Simulation summary

## Si5Ge3 in P-43m
PET-OMAD-S (machine-learned potential) results
remark: without LO-TO splitting
highest zone-center phonon: 461 cm-1

## cubic Cu₂NiSn in F4̄3m, at 10 gigapascals
DFT-PBE results
volume: 13.1 Å³/atom
measured: Cu2NiSn (Fm-3m) at ambient pressure: volume 13.26 Å³/atom (diffraction)

## rhombohedral Zn₂InAl₃O₈ in R3̄m, at 8 gigapascals
DFT-PBEsol results
volume: 9.9 Å³/atom

## rhombohedral Mg₂ZrGeO₆ in R3
DFT-PBE results
formation energy: -2.59 eV/atom

## HfZrS₄, ultrathin sheet, uniaxially strained by +2.4% along a shortest lattice vector
DFT (LDA) results
electron effective mass: 0.40 m_e

## γ-P₃N₅, ε_biax = -2.4% in the (001) plane
rSCAN results
electron effective mass: 1.02 m_e

## orthorhombic Ga₂B₃N₄P in Imm2, lattice parameters set to Al₂B₃N₄P values
DFT-PBE results
hole mass (harmonic mean over directions): 0.390 m_e

## orthorhombic PtPdSi₂ in Pmn2₁, ε_biax = +2% in the (010) plane
DFT-PBEsol results
density of states within about 0.2 eV of the Fermi level: 0.273 states/eV per atom
energy relative to the unstrained cell: 10.59 meV/atom
mean in-plane stress, positive in tension: 5.870 GPa

## GeSb₂Te₄, ultrathin sheet
rev-vdW-DF2 results
remark: doubtful
electron affinity: 4.38 eV

## trigonal HgO in P3₂21, ε_biax = +0.75% in the (0001) plane
PBE+D3(BJ) results
energy relative to the unstrained cell: 0.255 meV/atom
mean in-plane stress, positive in tension: 0.398 GPa

## rhombohedral CaMnO₃ in R3̄
DFT (r2SCAN) results
calculated band gap: 2.47 eV
measured: CaMnO3 (Pnma): band gap 1.55 eV (onset of optical conductivity)

## monoclinic Cs₄P₂S₅ in Cm
PET-OMat-S (machine-learned potential) results
remark: without LO-TO splitting
highest zone-center phonon: 469 cm-1